With PBE, we obtain for Li₂ZnGe [F-43m, cubic] (remark: doubtful: it includes the strain energy of another functional's geometry) a formation energy of -0.3 eV/atom.
Calculations on the (001) surface of moganite (SiO2) [C2/c] (10.3 Å film) with HSE06@PBE yield a calculated band gap of 4.0 eV. When bulk SiO2 (phase not stated) is measured, the band gap is 9.0 eV (300 K).
Calculations on Hg_Ga (site 1 of 4) in Ga₄Al₄As₃Sb₅ [P1, triclinic] (1 in 8) with PBE yield a lattice constant a of 4.258 Å, a lattice constant b of 7.405 Å, a lattice constant c of 14.75 Å, a mean distance from the doped site to its 4 nearest neighbours of 2.730 Å and a change in volume per atom of 0.790 %.
Calculations on the Ga₃Al₂P₃As₂ (11-20) surface [R3m, rhombohedral] (7.8 Å film) with PET-OMat-S (machine-learned potential) yield a surface energy of 0.7 J/m2.
With PBEsol, we obtain for Ag_Au in AuIn₂ [Fm-3m, cubic] (25% Ag) a lattice constant a of 6.536 Å, a mean distance from the doped site to its 8 nearest neighbours of 2.829 Å and a change in volume per atom of 0.561 %.
Calculations on the Be₃Zn₃S₄Se₂ (0 1 0) surface [Cm, monoclinic] (16.8 Å film) with PBE yield a calculated band gap of 2.7 eV.
With vdW-DF2, we obtain for the gray As (11-20) surface (17.1 Å film) a work function of 4.9 eV. As measured, As (R-3m) has a work function of 3.75 eV (flagged relatively uncertain, photoemission).
Calculations on vanadium substituting for titanium in anti-CdI2-type Ti₂O [P-3m1, trigonal] (12.5% V) with WC yield a density of states within about 0.4 eV of the Fermi level of 0.495 states/eV per atom.
With PET-OMat-S (machine-learned potential), we obtain for SrBiSbO₆ [P312, trigonal] a volume of 16 Å³/atom.
Calculations on V_Sn× in MgSnN₂ [P-6m2, hexagonal] (32-atom cell) with r2SCAN yield a density of states within about 0.4 eV of the Fermi level of 0.534 states/eV per atom.
Calculations on rh-In₂O₃ with PBEsol yield a volume of 13 Å³/atom. In experiments on it, the volume is 12.61 Å³/atom (diffraction).
With PBEsol, we obtain for V_Sc× (site 1 of 2) in Sc₂InGaO₆ [R3, rhombohedral] (40-atom cell) a net spin moment of the cell of 3 μB and a largest spin moment on one atom of 0.370 μB.